First-principles data

Calculations on PtCl3I (C2/m) with rVV10 yield a B$_{0}$ of 30 GPa.
Calculations on BaAg2P2 (I4/mmm) (on the lattice of BaCu2P2) with MS1 yield a density of states within about 0.2 eV of the Fermi energy of 0.460 states/eV per atom.
Calculations on Y3CuPbS7 (P63) with PET-MAD-S 1.6 (machine-learned potential) yield a G$_{H}$ of 25.81 GPa, a Young's modulus (Voigt–Reuss–Hill average) of 68.04 GPa, an elastic stiffness constant C$_{11}$ of 104.4 GPa, an elastic stiffness constant C$_{12}$ of 51.56 GPa, an elastic stiffness constant C$_{13}$ of 44.55 GPa and an elastic stiffness constant C$_{33}$ of 78.50 GPa.
Calculations on In$_{3}$GaS$_{4}$ (#160) (at the lattice parameters of In$_{3}$GaSe$_{4}$) with rVV10 yield a frequency of the lowest Γ-point optical mode (negative values denote imaginary frequencies) of 12.92 cm^-1.
Calculations on La$_{2}$Rh$_{2}$Ag (#10) with DFT (PBEsol) yield an a-axis lattice constant of 3.993 Å, a unit-cell edge length b of 3.852 Å, a lattice constant c of 7.660 Å, a calculated density of 8.627 g/cc, an avg. NN distance r$_{NN}$ of 2.764 Å and an average distance from Ag to its 2 nearest neighbors of 2.711 Å.
With DFT (PBEsol), we obtain for monoclinic Cu$_{2}$GeS$_{3}$ (uniaxially strained by -0.8% along [001]) a volume per atom of 17.9 Å3/atom.
Calculations on KAuO$_{2}$ (#63) (-0.75% equibiaxial strain in (001)) with PET-OMAD-S (machine-learned potential) yield an E$_{strained}$ − E$_{unstrained}$ of 0.411 meV per atom and a mean in-plane stress (negative in compression) of -0.477 GPa.
With hybrid DFT (HSE06), we obtain for Cd3HgZn2Te6 (Cm) (+1% biaxial strain in the (100) plane) a calculated bandgap of 1.28 eV.
Calculations on PtPbAsO$_{6}$ (#149) with hybrid DFT (HSE06) yield a calculated bandgap of 0.00 eV.
With OFR2, we obtain for Hf2Zn (I4/mmm) an E$_{form}$ of -0.19 eV/atom.
With AM05, we obtain for LaRh2Zn2B (P4/mmm) a volume per atom of 16.0 Å3/atom.
With DFT-LDA, we obtain for In$_{2}$SnS (#122) (+0.75% equibiaxial strain in (001)) a volume per atom of 29.7 Å3/atom.
With PET-OMAD-S (machine-learned potential), we obtain for MgSr$_{2}$Sb$_{2}$ (#164) (remark: without LO-TO splitting) a highest-frequency Γ mode without LO–TO splitting of 154 cm^-1.
Calculations on Ti4MoWAl6 (C2/m) with hybrid DFT (HSE06) yield an E$_{form}$ of -0.35 eV/atom.
With DFT (r2SCAN), we obtain for YLu$_{3}$B$_{4}$ (#8) an average distance from Y to its 6 nearest neighbors of 2.676 Å and an average distance from Lu to its 6 nearest neighbors of 2.615 Å.
With HSEsol, we obtain for Cu$_{2}$ZnSnSeTe$_{3}$ (#8) (+1% equibiaxial strain in (001)) an E$_{strained}$ − E$_{unstrained}$ of 1.166 meV per atom and a mean in-plane stress (negative in compression) of 0.697 GPa.
With hybrid DFT (HSE06), we obtain for Zn$_{2}$SnSiAs$_{3}$P (#1) an average distance from P to its 4 nearest neighbors of 2.399 Å.
Calculations on MgHgZn$_{2}$TeSe$_{3}$ (#8) with DFT (PBEsol) (remark: doubtful) yield a static dielectric constant ε$_{0}$ of 12.2.
Calculations on AlNbO$_{4}$ (#109) with AM05 yield a calculated bandgap of 2.02 eV.
Calculations on InGaV$_{2}$O$_{8}$ (#12) with PET-OMAD-S (machine-learned potential) yield a direction-averaged lattice contribution to the thermal conductivity at 300 K of 8.446 W/m·K and an isotopically pure lattice thermal conductivity κ$_{pure}$ at 300 K, averaged over x, y and z of 8.464 W/m·K.
With r2SCAN+D3(BJ), we obtain for Sr2PtO4 (Cmmm) an ω$_{max}$(Γ) of the simulation cell of 533.8 cm^-1.
Calculations on MoRu2Ni (P-6m2) (at 4.5 GPa) with DFT (PBEsol) yield a density of states within about 0.2 eV of the Fermi energy of 1.284 states/eV per atom, a mean Fermi speed of 3.152 10⁵ m/s, an orientationally averaged unscreened plasma frequency of 6.104 eV, a bare in-plane plasma frequency ω$_{p}$,ab of 6.361 eV, a Drude plasma energy ħω_p along the c axis of 5.557 eV and an orientation-averaged ρλ product of 5.590 10⁻¹⁶ Ω m².
With hybrid DFT (HSE06), we obtain for Li$_{6}$YLuP$_{4}$ (#12) a calculated bandgap of 0.80 eV.
Calculations on InGa5Sb6 (R3) (+2% biaxial strain in the (0001) plane, other dimensions held) with DFT (r2SCAN) (remark: without LO-TO splitting) yield a highest-frequency Γ mode without LO–TO splitting of 207 cm^-1.
Calculations on TiWIrAl$_{3}$ (#38) with DFT (PBEsol) yield a volume per atom of 14.7 Å3/atom.
As measured, unstrained TaSe2 (P63/mmc) has a volume of 21.67 Å³/atom (diffraction). Calculations on 1T-TaSe$_{2}$ (uniaxially strained by +2% along [1$\bar{1}$00]) with vdW-DF3-opt2 yield a volume per atom of 21.9 Å3/atom.
Calculations on MoPd$_{2}$ (#63) with DFT (PBEsol) yield a volume per atom of 14.6 Å3/atom.
With DFT-LDA, we obtain for Hf$_{4}$AlC$_{2}$Te (#187) (remark: doubtful: it includes the strain energy of another functional's geometry) an E$_{form}$ of -0.81 eV/atom.
With BLYP, we obtain for C15 NbCo$_{2}$ (#227) (+3% equibiaxial strain in (001)) a density of states within about 0.2 eV of the Fermi energy of 1.834 states/eV per atom, an E$_{strained}$ − E$_{unstrained}$ of 20.91 meV per atom and a mean in-plane stress (negative in compression) of 8.157 GPa.
Calculations on Ti$_{6}$Si$_{2}$C (#189) with DFT-LDA yield a density of states within about 0.2 eV of the Fermi energy of 0.384 states/eV per atom.
Calculations on La$_{2}$Rh$_{4}$NiPdB$_{2}$ (#139) (under uniaxial strain of +3% in the [001] direction, other dimensions fixed) with DFT (PBEsol) yield a frequency of the lowest Γ-point optical mode (negative values denote imaginary frequencies) of 44.77 cm^-1.
Calculations on BaYCuSe3 (Cmcm) with DD-r2SCANH+SOC yield a calculated lowest direct bandgap of 2.326 eV.